formula; symmetry; theory; result; lab value
inverse spinel Co2VO4; Imma; r2SCAN+U; calculated minimum vertical gap between the valence and conduction bands 1.03 eV; -
CoFe3O6; C2; r2SCAN+U; calculated density 4.96 g/cm³; -
SrCaPb; Pnma; HSE06; atomic volume 36.0 Å^3/atom; volume 35.84 Å³/atom (diffraction)
CrAsO4; P-421m; PBE+U; atomic volume 9.9 Å^3/atom; -
Ca3Ni5Ga; Imma; r2SCAN; magnetic moment per atom 0.00 μB per atom; -
CsLaTe4; P4/nbm; PBE; magnetic moment per atom 0.00 μB per atom; -
Mn5B2P; I4/mcm; r2SCAN; "calculated density 6.84 g/cm³; ΔE vs. competing phases 10 meV atom⁻¹; cohesive energy 4.42 eV per atom; total density of states (TDOS) at EF 0.56 per eV per atom"; -
Zr3NiC4; Immm; r2SCAN; "maximum local magnetic moment 0.35 μB; magnetization 0.05 T; absolute value of the spin polarization at EF 31 %; energy change from FM to the most stable non-FM ordering 1 meV per magnetic atom"; -
Ta2CTe2; P-3m1; r2SCAN+rVV10; E_form -0.56 eV per atom; -
CrF4; C2/c; r2SCAN+rVV10; E_form -2.70 eV per atom; CrF4 (phase not stated): formation enthalpy -286.5 kcal/mol (298 K)
HgUO4; Cmmm; r2SCAN; E_form -2.29 eV per atom; -
Cs3BaMg2Bi3; Pmmn; r2SCAN+rVV10; E_form -0.68 eV per atom; -
CoCu3Al6; P3m1; r2SCAN; magnetic moment per atom 0.00 μB per atom; -
InIrS3; P21/c; r2SCAN; "G 51 GPa; Young's modulus E 134 GPa"; -
CdCl2-type NiCl2; -; r2SCAN+U+rVV10 fit to orders, mean field; T_N^MF (total-energy mapping) 73 K; -
Li2ReIrB2; Fdd2; r2SCAN; atomic volume 12.4 Å^3/atom; -